Within PBEsol, La2Co3 (Cmce) (+2.4% uniaxial strain along [001]) is found to have a lattice constant a of 4.670 Å, a lattice constant b of 10.00 Å, a lattice constant c of 7.766 Å, a density of 8.324 g/cm³, a mean distance to the nearest neighbour of 2.567 Å and a shortest distance from Co to its first shell of neighbours of 2.335 Å. As measured, La2Co3 (Cmce) has a = 4.853, b = 10.35, c = 7.801 Å (diffraction, on the paper's own axes).
Within PBE+U, Rb5Co2FeO6 (I-42d) is found to have a lattice constant a of 8.727 Å and a lattice constant c of 14.96 Å.